DFT-r2SCAN predicts that a neutral interstitial C atom in Co2NiPt (Pmmm, no. 47) (32-atom host supercell, chemical potentials taken from the elemental phases) (remark: doubtful: it includes the strain energy of another functional's geometry) has a defect formation energy of 1.9 eV.
PBE+D3(BJ) gives a neutral Te-on-S antisite defect (3-fold site) in a sheet of GeS2Sb2Te2 (28-atom host supercell, chemical potentials taken from the elemental phases) a defect formation energy of 0.4 eV.
PBE+D3(BJ) predicts that a neutral As-on-Ga antisite (site 2 of 2) in InGa2AlAs4 (P3m1) (32-atom cell, from the pure elements) (remark: doubtful: it includes the strain energy of another functional's geometry) has a defect formation energy of 1.9 eV.
MACE-MPA-0 (machine-learned potential) gives a neutral Hf vacancy in HfO4Zr (I-4m2, no. 119) (30-atom host supercell, chemical potentials taken from the elemental phases) a defect formation energy of 16.3 eV.
DFT-PBEsol gives a neutral Ta-on-Be antisite defect in B2Be2TaV (P-6m2, no. 187) (24-atom host supercell, chemical potentials taken from the elemental phases) a defect formation energy of 6.8 eV.
DFT-PBEsol gives a neutral Pb vacancy (site 2 of 2) in O6Pb2TiZr (P4mm, no. 99) (30-atom host supercell, chemical potentials taken from the elemental phases) a defect formation energy of 4.9 eV.
MACE-MPA-0 (machine-learned potential) predicts that a neutral N vacancy (next to 6 W) in N3TaW2 (P-6m2, no. 187) (24-atom host supercell, chemical potentials taken from the elemental phases) has a defect formation energy of 1.2 eV.
vdW-DF-C09 gives a neutral Mo-on-Ta antisite in TaMoSe2Te2 (P-6m2) (24-atom cell, from the pure elements) (remark: doubtful: it includes the strain energy of another functional's geometry) a defect formation energy of -0.1 eV.
rSCAN predicts that a neutral Ge vacancy (site 1 of 5) in Ge7Si (Amm2, no. 38) (supercell of 32 atoms, under silicon-rich conditions) (remark: doubtful: it includes the strain energy of another functional's geometry) has a defect formation energy of 3.6 eV.
revPBE predicts that a neutral Sr vacancy in Br3ISiSr4 (P-43m, no. 215) (36-atom host supercell, chemical potentials taken from the elemental phases) (remark: doubtful: it includes the strain energy of another functional's geometry) has a defect formation energy of 1.2 eV.
DFT-PBEsol gives a neutral Si vacancy (site 4 of 4) in C2SiTa (P3m1, no. 156) (48-atom host supercell, chemical potentials taken from the elemental phases) a defect formation energy of 7.2 eV.
DFT-PBEsol gives a neutral vacancy in face-centered cubic Pt (27-atom host supercell, chemical potentials taken from the elemental phases) a defect formation energy of 0.9 eV. When Pt (Fm-3m) is measured, the vacancy formation energy is 1.35 eV (by positron annihilation).